Calculated properties

Compound; Symmetry; Case; Method; Remark; Valence band maximum below the vacuum level [eV]; expt.
AlGaN2(010) surface; Cm; 7.9 Å film; PBE; -; 5.71; -
Mg2AsI; R3m; (11-20) surface, 4.4 Å film; HSE06; -; 5.69; -
KYS2; R-3m; (11-20) surface, 8.1 Å film; r2SCAN+D3(BJ); -; 4.90; -
Al4AsPSb2(010) surface; Cm; 6.2 Å film; r2SCAN; -; 5.31; -
ferroelectric sodium nitrite(100) surface; -; 7.1 Å film; LAK; -; 5.91; -
lanthanum lutetium oxide(010) surface; P21/m; 5.6 Å film; PBE; -; 3.66; -
Al4AsP2Sb(11-20) surface; R3m; 10.1 Å film; r2SCAN+D3(BJ); -; 5.20; -
IGZO(11-20) surface; R3m; 8.4 Å film; HSE06@PBE; -; 7.50; -
CdCl2-type cobalt chloride; R-3m; nanosheet, 3 layers; HSE06; -; 8.05; -
GeSe6Sn2; C2/m; nanosheet, 1 layer; r2SCAN+D3(BJ); -; 6.10; -
beta-germanium nitride(0001) surface; P63/m; 6.2 Å film; SCAN; -; 6.49; -
strontium fluoride(010) surface; Pnma; 7.5 Å film; PBEsol; -; 7.29; SrF2 (Fm-3m): ionisation energy 10.96 eV (printed as work function, Fermi energy plus half the gap)
Br4Cr4O3S; -; nanosheet; rev-vdW-DF2; doubtful; 5.73; -
CdI2-type hafnium diselenide; -; nanosheet, 1 layer; LDA; -; 5.59; -
beta-hafnium nitride bromide; R-3m; nanosheet, 3 layers; LDA; -; 6.34; -
Al2Ga2InP5(11-20) surface; R3m; 3.9 Å film; vdW-DF2; -; 5.77; -
Al2O7Si2(001) surface; C2/c; 13.2 Å film; PBE; -; 6.53; -
rutile titanium dioxide(001) surface; P42/mnm; 4.4 Å film; PW91; -; 5.24; ionisation energy 7.36 eV (single crystal, (001) face, photoelectron spectroscopy)
GeO4Si(110) surface; C2221; 5.1 Å film; PBE; -; 8.41; -
NaMoSO; R3m; (11-20) surface, 6.1 Å film; PBEsol; -; 3.12; -
wurtzite AlP; P63mc; (10-10) surface, 6.7 Å film; AM05; -; 5.60; -
orthorhombic barium hydride(010) surface; -; 8.2 Å film; PBE; -; 3.64; -
GeSn(110) surface; F-43m; 10.8 Å film, hydrogen-capped; PBE+D3(BJ); -; 4.41; -
brucite H2MgO2; P-3m1; nanosheet, 1 layer; PBE+rVV10L; -; 4.50; -
HgZnSeTe; P3m1; (11-20) surface, 6.4 Å film; r2SCAN; -; 5.62; -
BiS3Sb3Te3; -; nanosheet; LAK; doubtful; 5.43; -
O2PbZn(010) surface; P21/m; 9.2 Å film; PBEsol; doubtful: the cells may differ in a second way, such as a distortion that only some of them made, so their differences needn't come from the stated change; 5.22; -
hafnium titanate(001) surface; C2/m; 12.9 Å film; r2SCAN; -; 7.00; -
germanium dioxide(100) surface; P43212; 10.0 Å film; HSE06; -; 9.66; -
magnesium germanium nitride(11-20) surface; P3m1; 8.0 Å film; PBEsol+D3; -; 4.75; -
AsIn3NP(11-20) surface; P3m1; 4.0 Å film; PBEsol; -; 5.36; -
SnGeO4; P-421m; (100) surface, 9.2 Å film; PBEsol; -; 7.98; -